| compound | symmetry | functional | result | experiment |
|---|---|---|---|---|
| VBO<sub>4</sub> | R-3, rhombohedral | HSE06 | calculated direct gap E<sub>g</sub>^dir 4.51 eV | - |
| KCrCl<sub>2</sub> | C2/m, monoclinic | HSE06 | calculated direct gap E<sub>g</sub>^dir 3.22 eV | - |
| K<sub>2</sub>CuNbSe<sub>4</sub> | Fddd, orthorhombic | HSE06 | calculated direct gap E<sub>g</sub>^dir 2.68 eV | - |
| PaNF2 | Cmcm | HSE06 | calculated direct gap E<sub>g</sub>^dir 3.75 eV | - |
| SCl<sub>4</sub> | P3m1, trigonal | rev-vdW-DF2 | calculated direct gap E<sub>g</sub>^dir 2.56 eV | - |
| Tl<sub>2</sub>HgSnSe<sub>4</sub> | I-42m, tetragonal | r2SCAN+rVV10 | calculated direct gap E<sub>g</sub>^dir 0.95 eV | band gap = 1.26 eV |
| NbCoSn half-Heusler | - | HSE06 | calculated direct gap E<sub>g</sub>^dir 1.68 eV | - |
| AlSiCN | Pmc21 | HSE06 | calculated direct gap E<sub>g</sub>^dir 4.36 eV | - |
| LaFeTeO<sub>6</sub> | P-31c, trigonal | HSE06 | calculated direct gap E<sub>g</sub>^dir 3.86 eV; D<sub>calc</sub> 5.71 g/cc; energy relative to the most stable decomposition products -35 meV atom⁻¹ | - |
| Na<sub>2</sub>PdH<sub>4</sub> | I4/mmm, tetragonal | r2SCANh | calculated direct gap E<sub>g</sub>^dir 3.37 eV; D<sub>calc</sub> 2.87 g/cc; energy relative to the most stable decomposition products -33 meV atom⁻¹ | - |
| double perovskite Cs<sub>2</sub>AgAsCl<sub>6</sub> | - | HSE06 | calculated direct gap E<sub>g</sub>^dir 3.23 eV | - |
| BaSi<sub>3</sub>P<sub>2</sub>S<sub>4</sub> | P2<sub>1</sub>, monoclinic | HSE06 | calculated direct gap E<sub>g</sub>^dir 2.50 eV | - |